Calculated properties

According to r2SCAN meta-GGA, GdOCl (P4/nmm) has a calculated bandgap energy of 4.24 eV. At the SOGGA level, BiAlS (Cmc2$_1$) (-3% biaxial strain in the (001) plane, other dimensions held) shows a calculated bandgap energy of 0.00 eV. According to SCAN, CdCaOS (P6$_3$mc) (+0.5% uniaxial strain along [0001]) has a calculated bandgap energy of 2.15 eV. At the HSE03 level, Cr2Te2BrI (Pmm2) (spins ferromagnetic) shows a calculated bandgap energy of 0.00 eV. According to HSE06 hybrid DFT, SnCs$_2$F$_6$ (Fm-3m) has a calculated bandgap energy of 8.15 eV. According to LDA (VWN), CdBrI (P6$_3$mc) (at 4 GPa) has a calculated bandgap energy of 1.84 eV. According to HSE06 hybrid DFT, AlPt$_3$ (Cmmm) has a calculated bandgap energy of 0.00 eV. At the RS-DDH level, C10H24P2O4 (C2/m) shows a calculated bandgap energy of 6.80 eV. At the M05 level, InGaN2 (P-3m1) shows a calculated bandgap energy of 2.27 eV. In experiments on In0.5Ga0.5N (alloy, wurtzite, P63mc), the band gap is 1.75 eV (film, 295 K, optical absorption). At the PBEsol+D3(BJ) level, Al2AsSb (Aem2) shows a calculated bandgap energy of 0.96 eV. At the HSE06+D3(BJ) level, V2Pt3S4Se6 (P3m1) (+1.5% biaxial strain in the (0001) plane, other dimensions held) shows a calculated bandgap energy of 0.00 eV. According to r2SCAN meta-GGA, La2OsRhSi4 (Amm2) (-1% uniaxial strain along [100]) has a calculated bandgap energy of 0.00 eV. At the B3PW91 level, rhombohedral Bi$_2$Se$_3$ (R-3m) shows a calculated bandgap energy of 1.29 eV. Experiment gives it a band gap of 0.3 eV (rhombohedral, single crystal). According to TM, In$_2$B$_2$Al$_3$As$_7$ (R3m) has a calculated bandgap energy of 0.00 eV. At the HSE06 hybrid DFT level, Ti$_3$SiB (Cmcm) (at 4 GPa) shows a calculated bandgap energy of 0.00 eV. According to r2SCAN+rVV10, SnNbS$_2$Se$_2$ (C2/m) (+4.5% shear strain between [010] and [001]) has a calculated bandgap energy of 0.00 eV. At the HSE06 hybrid DFT level, chalcopyrite GaAgTe$_2$ (+1.5% biaxial strain in the (001) plane) shows a calculated bandgap energy of 1.15 eV. In experiments on unstrained GaAgTe2 (chalcopyrite, I-42d), the band gap is 1.32 eV (300 K). At the HISS level, USbBi (P4/nmm) (+3.6% biaxial strain in the (001) plane) shows a calculated bandgap energy of 0.00 eV. According to HSE06 hybrid DFT, anticotunnite Mg$_2$Si (-0.8% uniaxial strain along [001]) has a calculated bandgap energy of 0.00 eV. As measured, unstrained Mg2Si (antifluorite, Fm-3m) has a band gap of 0.77 eV (0 K, indirect). According to r2SCAN+rVV10, HfRhSn (Pnma) has a calculated bandgap energy of 0.00 eV. According to HSE06 hybrid DFT, InSn$_2$N (R3m) has a calculated bandgap energy of 0.00 eV. According to GW (G0W0 from r2SCAN), Ga3Al4P6As (R3m) (+2.4% biaxial strain in the (0001) plane) has a calculated bandgap energy of 2.01 eV. According to r2SCAN meta-GGA, Sr$_3$N$_2$ (C2/m) (-3% uniaxial strain along [100]) has a calculated bandgap energy of 1.27 eV. According to r2SCAN+D3(BJ), C$_3$H$_5$N$_3$O$_4$ (Cc) (at 6 GPa) has a calculated bandgap energy of 3.57 eV. According to r2SCAN+rVV10, CuAg$_7$ (C2/m) has a calculated bandgap energy of 0.00 eV. According to DFT (PBEsol), ZnMgHg$_2$Se$_4$ (Ama2) (remark: doubtful: the gap is so narrow that the bands may be crossed or inverted) has a calculated bandgap energy of 0.08 eV. According to DFT (PBEsol), Ru$_7$Ni (Fm-3m) has a calculated bandgap energy of 0.00 eV. At the sX-LDA level, GeSe$_2$ (R-3m) shows a calculated bandgap energy of 0.00 eV. In experiments on GeSe2 (amorphous), the optical gap is 2.2 eV (optical absorption). At the HSE06 hybrid DFT level, CsKSF6 (P312) (on the lattice of CsKSeF6) shows a calculated bandgap energy of 5.27 eV. At the HSE06 hybrid DFT level, RuNi3Al4 (P4/mmm) shows a calculated bandgap energy of 0.00 eV. According to r2SCAN+D3(BJ), H$_6$SeSBr$_2$ (R3m) (-0.5% biaxial strain in the (0001) plane) (remark: doubtful: it relaxed to a cell whose proportions differ from the given one's by over 8%) has a calculated bandgap energy of 4.75 eV. At the HISS level, CaLaAu2Pb2 (P-3m1) shows a calculated bandgap energy of 0.00 eV.